Calculated properties

Q: What does r2SCAN+rVV10 give for a free-standing 2D crystal of hexagonal MoSeTe (P6_3mc) (number of layers: 3)?
A: The cleavage energy Ecl is 0.44 J/m2.

Task: estimate the GGA-PBEsol result for a free-standing 2D crystal of GeSb2STe3 (remark: doubtful).
Answer: ionization potential 4.36 eV

Q: What does GGA-PBE give for tetragonal ScVSi2S2 (P4mm)?
A: The DOS within ~0.4 eV of EF is 0.452 states/eV per atom.

Q: What does r2SCAN+rVV10 give for BiSbSTe2 (R3m)?
A: The reciprocal of the direction-averaged inverse hole effective mass is 0.175 m₀.

Task: estimate the HSE result for orthorhombic ordered Zr0.25Ti0.75O2 (Cmmm).
Answer: theoretical widest DOS gap near the Fermi level EF 3.584 eV and theoretical energy gap between occupied and unoccupied states 3.584 eV

Task: estimate the r²SCAN result for orthorhombic NaMgF3 (Pnma).
Answer: lattice constant a 5.468 Å, cell parameter along the b axis 7.590 Å, unit-cell parameter c 5.294 Å, mass density 3.153 g/cm3, average nearest-neighbor distance 2.032 Å and shortest interatomic distance d_min 1.972 Å
In experiments on it, a = 5.486, b = 7.66, c = 5.354 Å (250 K, diffraction, on the paper's own axes) and the density is 3.058 g/cm³ (neighborite, perovskite type, Pcmn, X-ray density).

Q: What does WC give for rhombohedral Ba2P(10-11) surface (R-3m) (film thickness 11.7 Å) (remark: doubtful: it includes the strain energy of another functional's geometry)?
A: The surface formation energy is 0.39 J/m2.

Q: What does LAK give for tetragonal Li4NH(001) surface (I4_1/a) (film thickness 7.4 Å)?
A: The conduction band minimum below the vacuum level is 1.54 eV.